Calculated properties

OFR2 run on cubic TiTaMnNi (space group F-43m) finished: V/N = 14 Å3/atom
optB88-vdW run on trigonal Rb2YScS4 (space group P-3m1) finished: V/N = 26 Å3/atom
HSE run on monoclinic barium metaniobate (space group C2/m), -1.6% strain applied along the [001] axis finished: V/N = 15 Å3/atom; vs measured: unstrained BaNb2O6 (P21/c): volume 13.86 Å³/atom (diffraction)
TM run on Bi2O2Te (space group I4/mmm), +2% uniaxial strain along [001] finished: V/N = 20 Å3/atom
rev-vdW-DF2 run on hexagonal GaBNAs (space group P-6m2) finished: V/N = 16 Å3/atom
Stillinger-Weber (force field) run on tetragonal ordered HgS0.25Se0.25Te0.5 (space group I-42m), -2.4% strain applied along the [110] axis finished: V/N = 30 Å3/atom
GGA-PBEsol run on monoclinic CsTlPdS2 (space group Cm) finished: V/N = 26 Å3/atom
HSE run on scheelite lutetium niobate (space group I4_1/a) finished: V/N = 12 Å3/atom